tetragonal KCuGaBO4 [I-4, No. 82]
functional: r²SCAN
cell volume per atom: 11 Å^3/atom

trigonal MgCdHg2Se4 [P3m1, No. 156]
functional: r²SCAN-L
cell volume per atom: 29 Å^3/atom

trigonal Ga3N2As [P3m1, No. 156], +2% isotropic strain within the (10-10) plane
functional: PBEsol
cell volume per atom: 15 Å^3/atom

NiCo2GeSi2 [P4mm]
functional: LDA
cell volume per atom: 11 Å^3/atom

monoclinic Bi2AsSeS [C2/m, No. 12]
functional: LDA
cell volume per atom: 25 Å^3/atom

trigonal Sc3C2 [P-3m1, No. 164]
functional: r²SCAN
cell volume per atom: 17 Å^3/atom

tetragonal Nb5In [P4/mmm, No. 123]
functional: N12
cell volume per atom: 18 Å^3/atom

tetragonal LaFe2Ge2 [I4/mmm, No. 139]
functional: LDA
cell volume per atom: 16 Å^3/atom

trigonal In2CCl2 [P-3m1, No. 164]
functional: PBEsol
cell volume per atom: 20 Å^3/atom

tetragonal La2CuSiAl6 [P4mm, No. 99]
functional: r²SCAN
cell volume per atom: 20 Å^3/atom

monoclinic Ba3SrZn2S6 [Cm, No. 8]
functional: r²SCAN
cell volume per atom: 27 Å^3/atom

rhombohedral CaCu4P2 [R-3m, No. 166], +1% isotropic strain within the (0001) plane
functional: HISS
cell volume per atom: 15 Å^3/atom

monoclinic BiSI [C2/m, No. 12]
functional: HSE06+D3(BJ)
cell volume per atom: 29 Å^3/atom
experimental value: BiSI (Pnma): volume 29.62 Å³/atom (diffraction)

cubic BaSrIrNiO6 [F-43m, No. 216]
functional: LDA
remark: doubtful: the cell isn't fully relaxed
cell volume per atom: 12 Å^3/atom

InP [P42/mnm]
functional: BLYP
cell volume per atom: 30 Å^3/atom
experimental value: InP (F-43m): volume 25.27 Å³/atom (diffraction)

trigonal BaSr2ZrAl2O9 [P-3m1, No. 164]
functional: HSE12+SOC
cell volume per atom: 12 Å^3/atom